crystal  space group  case  measured  functional  remark  result
demicheleite-(Br) (BiSBr)  Pnma  -  -  DFT-LDA  -  CBM effective mass 0.35 mₑ
W-Ru-Ag compound W4Ru5Ag  #12  -  -  HISS  -  electronic density of states near the Fermi level (within about 0.2 eV) 0.365 states/eV per atom
Ir-Ag-Cu compound Ir3Ag2Cu2  #107  -  -  r²SCAN  -  density 15.15 g/cm3; average nearest-neighbor distance 2.652 angstrom; cell parameter a 2.727 angstrom; length of lattice vector c 27.12 angstrom; mean radius of the first coordination shell around the iridium site 2.693 angstrom
LiCaBN2  #119  -  -  HSE  doubtful  hole eff. mass (directional harmonic avg.) 2.953 mₑ
Ba2SrIrSe6  Fm-3m  -  -  MS2  doubtful: it includes the strain energy of another functional's geometry  formation energy from the elements -1.1 eV/atom
Zr4AsP3  Pm-3m  -  -  r²SCAN  -  atomic volume 19 Å3/atom
Nb6CuAsP  #174  +2.4% biaxial strain in the (0001) plane, other dimensions held  -  HSE  -  theoretical E_gap 0.0 eV
hafnium cobalt selenide (Hf6CoSe2)  #189  -  -  HSE  -  elastic tensor component C33 240.1 GPa; elastic tensor component C44 97.51 GPa; Poisson's ratio (Hill) 0.255; isotropic aggregate V_P 4.420 km s⁻¹; S-wave velocity of the polycrystalline material 2.535 km s⁻¹; θ_D from elastic constants 316.3 K
HfTiSSe3  Pm  -  -  r2SCAN+rVV10  -  atomic volume 23 Å3/atom
Mg2AuInS4  Amm2  -  -  PET-OMAD-S (machine-learned potential)  -  relative energy E_rel (reference: I-42m ordering) 41.41 meV/atom
CdIn2Se4  P-42m  -  -  HSE  -  atomic volume 30 Å3/atom
iron platinum silicide (FePtSi)  #194  -  -  GGA-PBEsol  -  lowest zone-center optical phonon frequency (negative if imaginary) 77.00 cm^-1
tungsten indium carbide (W2In2C)  #194  -  -  PET-OMat-S (machine-learned potential)  without LO-TO splitting  highest optical phonon frequency at Γ 582 cm^-1
SiO2  P21/c  -0.75% biaxial strain in the (100) plane  unstrained SiO2 (P42/mnm): optical gap 8.75 eV (single crystal, 290 K, optical absorption threshold)  HSE  -  theoretical direct band gap 7.421 eV; hole eff. mass (directional harmonic avg.) 2.823 mₑ
InB2Sb3  Imm2  -  -  r²SCAN  -  formation energy from the elements 0.3 eV/atom
calcium tin telluride (Ca2SnTe3)  #164  -  -  r²SCAN  -  hole eff. mass (directional harmonic avg.) 0.344 mₑ; polycrystalline shear modulus in the Voigt-Reuss-Hill approximation 25.67 GPa; aggregate Young's modulus Y (VRH) 63.70 GPa; elastic tensor component C11 71.92 GPa; elastic tensor component C12 20.34 GPa